DFT results

r2SCAN predicts that wurtzite SiGe (P63mc) has a calculated lowest direct band-gap energy E<sub>dir</sub> of 0.762 eV.

PBE predicts that BiCd<sub>2</sub>Ba<sub>2</sub>AsF<sub>2</sub> (P4mm) (biaxially strained by -1% in the (001) plane) has a cell parameter a of 4.530 Å, a unit-cell edge length c of 9.974 Å, a crystallographic density D<sub>x</sub> of 6.663 g/cc, an average nearest-neighbour interatomic distance of 2.779 Å, a smallest first-neighbour distance of bismuth of 2.998 Å and a distance from bismuth to the furthest atom in its first coordination sphere of 2.998 Å.

LDA gives BaSrNbTiO6 (Pmmm) (remark: doubtful: it includes the strain energy of another functional's geometry) a heat of formation of -3.40 eV per atom.

PBE predicts that a freestanding sheet of copper dibromide (remark: doubtful) has an electronic DOS in a window of about ±0.2 eV centered on the Fermi energy of 0.567 states/eV per atom.

PBEsol predicts that a freestanding sheet of platinum(IV) selenide (uniaxial strain ε<sub>yy</sub> = +2%, y in-plane and ⊥ shortest lattice vector) has an average nearest-neighbour interatomic distance of 2.500 Å, a z<sub>max</sub> − z<sub>min</sub> of the atomic positions of 2.563 Å, a smallest first-neighbour distance of platinum of 2.500 Å, a distance from platinum to the furthest atom in its first coordination sphere of 2.513 Å and a resulting in-plane strain in the transverse direction of -0.545 %.

PBE0 predicts that potassium fluoride (Fm-3m) (biaxially strained by +3.6% in the (111) plane) has a calculated lowest direct band-gap energy E<sub>dir</sub> of 8.489 eV. When unstrained KF (rocksalt, Fm-3m) is measured, the band gap is 10.9 eV (80 K, direct, Γ15(3/2)-Γ1 interband threshold, optical absorption).

PBEsol predicts that intermetallic Fe<sub>2</sub>CoPtNi<sub>4</sub> (Pmmm) has a magnetic moment of 1.30 μB/atom.

PBEsol gives ZrO2 (P42/nmc) (+0.75% uniaxial strain along [110]) an average volume per atom of 11.1 A^3/atom. In the lab, unstrained ZrO2 (P42/nmc) shows a volume of 11.16 Å³/atom (diffraction).

SevenNet-0 (machine-learned potential) predicts that TiTaNbC3 (P-3m1) (P-3m1 order with 33% unlike pairs) has an average volume per atom of 11.0 A^3/atom.

PBE predicts that ordered TiGa<sub>0.5</sub>Al<sub>0.5</sub> (Pmmm) (biaxially strained by -1% in the (001) plane) (remark: doubtful) has a distance from gallium to the furthest atom in its first coordination sphere of 2.836 Å.

PBEsol gives YTaO4 (P-4m2) a calculated VBM–CBM gap of 2.33 eV. In experiments on YTaO4 (P2/c), the optical gap is 5.1 eV (at an unstated temperature, from absorption and luminescence, on a powder).

PBE+D3(BJ) gives trigonal tellurium a Hill-averaged shear modulus G<sub>H</sub> of 23.71 GPa, an isotropic Young's modulus in the Voigt–Reuss–Hill (VRH) scheme of 58.33 GPa, a C11 of 54.13 GPa, a C12 of 11.97 GPa, a C13 of 32.98 GPa and a C33 of 86.41 GPa. In experiments on it, the shear modulus is 16.7 GPa (A8), the Young's modulus is 41 GPa, the C11 is 34.4 GPa (trigonal, single crystal, 298 K), the C12 is 9 GPa (single crystal, 293 K, ultrasonic), the C13 is 25 GPa (single crystal, 295 K, sound velocity) and the C33 is 72.2 GPa (trigonal, adiabatic).

PBEsol gives a sheet of HfSSe an ionization energy of 5.72 eV.

PBE gives Fe<sub>2</sub>OsSi<sub>2</sub>P<sub>10</sub> (P-1) an average volume per atom of 15.1 A^3/atom.

LDA gives cadmium tin oxide (CdSn<sub>3</sub>O<sub>4</sub>) (P4mm) a directional harmonic mean hole mass ⟨1/m<sub>h</sub>*⟩⁻¹ of 0.899 m_0.

PBEsol gives barium iron titanium oxide (BaFe<sub>2</sub>TiO<sub>6</sub>) (P4/mmm) (remark: doubtful) an average volume per atom of 10.5 A^3/atom.

LDA predicts that intermetallic LaLiGa<sub>3</sub> (I-4m2) has an average volume per atom of 18.8 A^3/atom.

vdW-DF-cx predicts that ordered Ba<sub>0.5</sub>Ca<sub>0.5</sub>TiO<sub>3</sub> (Fm-3m) (biaxially strained by -0.75% in the (111) plane) (remark: doubtful: the result may have an error that comes from the set-up or the analysis) has a directional harmonic mean hole mass ⟨1/m<sub>h</sub>*⟩⁻¹ of 1.175 m_0.

GFN1-xTB (tight binding) gives Ge<sub>7</sub>C (P3m1) an average volume per atom of 21.5 A^3/atom.

PBE+U predicts that lithium palladium iron fluoride (Li<sub>2</sub>PdFeF<sub>7</sub>) (Imma) has an average volume per atom of 13.1 A^3/atom.

PBE+D3(BJ) gives InBPSb (R3m) a directional harmonic mean hole mass ⟨1/m<sub>h</sub>*⟩⁻¹ of 0.157 m_0, a Hill-averaged shear modulus G<sub>H</sub> of 46.09 GPa, an isotropic Young's modulus in the Voigt–Reuss–Hill (VRH) scheme of 114.8 GPa, a C11 of 138.8 GPa and a C12 of 38.46 GPa.

LAK gives wurtzite indium monoarsenide (P6<sub>3</sub>mc) (remark: without LO-TO splitting) a highest-frequency Γ mode without LO–TO splitting of 200 cm^-1. In the lab, InAs (P63mc) shows a highest zone-centre phonon of 217.2 cm⁻¹ (nanostructure, 78 K, Raman scattering).

WC predicts that intermetallic NbMo (R-3m) has an electronic DOS in a window of about ±0.2 eV centered on the Fermi energy of 0.889 states/eV per atom.

PBE predicts that vacancy-ordered double perovskite Rb2TiCl6 (Fm-3m) has an average volume per atom of 29.7 A^3/atom. Measurements on it find a volume of 27.13 Å³/atom (diffraction).